DFT results

Within DFT (r2SCAN), Sr4NiPtCu2P4 (space group No. 44) (-1% biaxial strain in the (001) plane) is found to have a volume of 20.5 Å^3/atom.

AgSn2 (space group P63/mmc) was studied in hybrid DFT (HSE06), where its volume equals 24.0 Å^3/atom.

Within hybrid DFT (HSE06), Ru6Ge2Si (space group No. 174) is found to have a volume of 13.7 Å^3/atom.

NaCd2ScSe3S (space group No. 8) was studied in r²SCAN+rVV10, where its volume equals 28.1 Å^3/atom.

Within DFT (LDA), Ag5Cu (space group No. 47) is found to have a volume of 15.3 Å^3/atom.

TaGa (space group P21/m) was studied in r²SCAN+SOC, where its volume equals 16.2 Å^3/atom.

BeHgZnS3 (space group Imm2) (-1.5% biaxial strain in the (100) plane) was studied in r²SCAN+D4, where its volume equals 19.0 Å^3/atom.

Within DFT-PBEsol, Mg2Pb2SeTe3 (space group No. 115) is found to have a volume of 37.8 Å^3/atom.

Mg3Co4Si4 (space group No. 217) was studied in MS2, where its volume equals 14.5 Å^3/atom.

SnSi3 (space group P-4m2) was studied in SG4, where its volume equals 23.0 Å^3/atom.

Pt5Ge (space group C2/m) was studied in DFT (r2SCAN), where its volume equals 15.4 Å^3/atom.

Within DFT-PBEsol, zinc-blende InN is found to have a volume of 15.5 Å^3/atom. When InN (P63mc) is measured, the volume is 15.39 Å³/atom (diffraction).

Ba3Mg2Cu2As4 (space group No. 164) was studied in DFT (r2SCAN), where its volume equals 25.9 Å^3/atom.

Within DFT-PBEsol, MgZn2S2Se (space group No. 156) (-1% biaxial strain in the (0001) plane) is found to have a volume of 21.1 Å^3/atom.

CaWO4 (space group No. 13) was studied in DFT (r2SCAN), where its volume equals 12.7 Å^3/atom. In the lab, CaWO4 (I41/a) shows a volume of 13.03 Å³/atom (diffraction).

Within DFT-PBEsol, Ba2Sr2Ca4Si3Ge (space group No. 107) is found to have a volume of 31.4 Å^3/atom.